Compound  Symmetry  Case  Method  Volume [Å³ per atom]  measured
zincblende ZnS  -  -  PBE+D3(BJ)  19.4  volume 19.09 Å³/atom (diffraction)
L12 ScAl$_{3}$  No. 221  at 10 GPa  DFT-PBE  15.7  -